Computed values

r2SCAN+rVV10 predicts that Nb₆Pd₇Al₁₆ (space group #225) has an E_f of -0.58 eV per atom.
r2SCAN predicts that NdNi2Sn2 (space group P4/nmm) has a volume of 19.7 Å³ per atom. Measurements on NdNi2Sn2 (I4/mmm) find a volume of 19.69 Å³/atom (diffraction).
r2SCAN predicts that interstitial Co in La2ZnO4 (space group Pnma) has a volume change on inserting one Co atom of -1.0 Å³ and a M_tot(host cell + one Co atom) − M_tot(host cell) of 3 Bohr magnetons.
r2SCAN predicts that the (203̄) face of BaGaN (space group #12) has an E_surf of 0.67 J m-2.
r2SCAN predicts that the (210) face of CaGaP (space group #129) has an electron work function of 3.75 eV.
r2SCANh predicts that Ag₈Al₇O₁₂(AsO₄) (space group #1) has a calculated electronic band gap E_g with SOC included of 2.07 eV, a volumetric mass density of 5.66 g/cm^3 and an E_hull (compound itself excluded from the hull) of 125 meV atom⁻¹.
r2SCAN+U predicts that Li4Fe3Cr3Nb2O16 (space group Cm) has a volume of 10.3 Å³ per atom.
r2SCAN gives Ti3Re2Tl (space group P4/mmm) a volume of 16.5 Å³ per atom.
r2SCAN gives Mn₂Pd₃ (space group #139) a shear modulus μ of 63 GPa and an E of 166 GPa.
r2SCAN+rVV10 predicts that NaB3H8 (space group Pmmn) has a volumetric mass density of 1.04 g/cm^3, an E_hull (compound itself excluded from the hull) of 62 meV atom⁻¹ and an atomization energy per atom of 3.43 eV per atom.
r2SCAN predicts that Mg₃Ru₂O₇ (space group #12) (remark: the magnetic order is undecided) has a net spin moment of 0.00 μ_B/atom.
r2SCAN+rVV10 predicts that Rh3Te8 (space group R-3) has a shear modulus μ of 50 GPa and an E of 121 GPa.
r2SCAN gives the (010) face of Ti₃SnO₈ (space group #65) an E_surf of 0.72 J m-2.
r2SCAN gives ZrGa2Al2C4 (space group P-3m1) (no spin) a volumetric mass density of 5.05 g/cm^3, an atomization energy per atom of 5.57 eV per atom and a N(E_F) of 0.098 per eV per atom.
r2SCAN gives Sr₄Au₇Sn₉ (space group #115) a volumetric mass density of 9.02 g/cm^3, an E_hull (compound itself excluded from the hull) of 18 meV atom⁻¹, an atomization energy per atom of 3.57 eV per atom and a N(E_F) of 0.34 per eV per atom.
r2SCAN gives CoNiAl₂ (space group #123) a largest atom-resolved magnetic moment of 0.77 Bohr magnetons, a saturation magnetisation μ_0M_s of 0.18 T, an absolute value of the spin polarization at E_F of 23 % and an E(lowest non-FM order) − E(FM) of 11 meV per magnetic atom.
r2SCAN gives the (130) face of CaPdIn₂ (space group #63) an E_surf of 0.82 J m-2.
OFR2 predicts that γ′-TaCo₃ has a net spin moment of 0.00 μ_B/atom.
r2SCAN gives PtTh₄Te₄ (space group #124) a volume of 33.3 Å³ per atom.
r2SCAN+rVV10 gives the (331) face of Co₂TaGa (space group #225) an electron work function of 4.63 eV.
r2SCAN+U gives Ca₈La₈CdCo₇Nb₈O₄₈ (space group #1) an E_f of -3.04 eV per atom.
HSE06 predicts that PbMg₁₅Nb₃₂O₉₆ (space group #5) has a calculated energy band gap of 3.54 eV.
DD-RSH-CAM with spin-orbit coupling predicts that B20 RuSi has a calculated smallest vertical gap relative to the band gap E_g, both from DD-RSH-CAM of 0.10 eV.
r2SCAN+rVV10 gives Pd3Bi2S2 (space group I213) (remark: another defect is cheaper) a lowest energy change on exchanging the positions of two dissimilar atoms of 2.97 eV.
r2SCAN+rVV10 gives the (21-30) surface of ScCd3 (space group P63/mmc) an E_surf of 1.15 J m-2.
r2SCANh gives K₂CuSb (space group #63) an E_f of -0.45 eV per atom.
r2SCAN, against HSE06's band edges gives Cuᵢ in Bi₁₂SnO₂₀ (space group #197) a position of the defect's donor level below E_CBM of 0.52 eV, a distance of the deepest charge transition level from the closer band edge of 1.36 eV and an acceptor ionization energy of 3.00 eV.
r2SCAN predicts that the (112) face of TiZn₁₆Ge₁₅As₈P₂₄ (space group #1) has an E_surf of 0.84 J m-2.
r2SCAN+U predicts that Sr₇Cu₈MgO₁₆ (space group #12) has a volumetric mass density of 5.67 g/cm^3 and an E_hull (compound itself excluded from the hull) of 66 meV atom⁻¹.
r2SCAN+rVV10 gives Bf-TiB (treated as non-magnetic) an E_f of -0.90 eV per atom. Measurements on TiB (orthorhombic, Pnma) find a formation enthalpy of -160.2 kJ/mol (298 K).
r2SCAN gives the (110) face of Mn₂VAl (space group #225) an E_surf of 1.94 J m-2.
r2SCAN gives TaPd₆In (space group #123) a net spin moment of 0.00 μ_B/atom.